Calculated properties

Crystal	Space group	Method	Volume per atom [Å³ per atom]	measured
Ba2Mn(OH)6	P21/c	r2SCAN+U	11.0	volume = 11.10 Å³/atom (298 K, diffraction)
Al5Zn	P-3m1	vdW-DF3-opt2	16.1	-
Pb3O2Se	Cmcm	r2SCAN+rVV10	23.6	-
SrAg2In5	Immm	r²SCAN	25.1	-
Ga2ScS4	R-3m	r2SCAN+rVV10	21.0	-
Sn2PdCa	Cmcm	r²SCAN	23.2	-
HgTeO3	P-1	r2SCANh	15.8	-
Cu3RbSe2	C2	HSE	21.3	-